Within PBE, the strontium palladium fluoride SrPdF4 (I4/mcm, tetragonal) (constrained to the BaPdF4 lattice) is found to have an effective mass of electrons of 1.99 m_0. Within PBEsol, Ge4S2SeTe (Cm, monoclinic) (+3% [001] uniaxial strain) is found to have a longest Ge–neighbour distance in the first coordination sphere of 3.077 Å and a strain averaged over the two transverse directions of -1.830 %. Within rev-vdW-DF2, the cadmium tin oxide CdSnO2 (P4mm, tetragonal) (under 3 GPa pressure) (remark: without LO-TO splitting) is found to have a maximum zone-center phonon frequency (no LO-TO splitting) of 465 1/cm. the silver indium aluminum oxide Ag2InAlO4 (P1, triclinic) was studied in PBE, where its crystal density equals 6.595 g/cm³, its mean nearest-neighbour distance equals 2.024 Å, its unit-cell parameter a equals 6.252 Å, its lattice parameter b equals 6.515 Å and its lattice constant c equals 8.290 Å. the Ag-Cu-Sn compound Ag5CuSn2 (Pm, monoclinic) was studied in MACE-MPA-0 (machine-learned potential), where its lowest Γ-point phonon frequency excluding acoustic modes (imaginary reported as negative) equals 54.80 1/cm. InAlPAs (R3m) was studied in PBEsol, where its lowest Γ-point phonon frequency excluding acoustic modes (imaginary reported as negative) equals 59.91 1/cm. K6Si2O7 (P21/c, monoclinic) was studied in r²SCAN, where its volume per atom equals 17.0 Å³ per atom. As measured, it has a volume of 17.05 Å³/atom (diffraction). ordered W0.5Mo0.5 (Cmmm, orthorhombic) was studied in CHGNet 0.3.0 (machine-learned potential), where its lowest Γ-point phonon frequency excluding acoustic modes (imaginary reported as negative) equals 80.04 1/cm.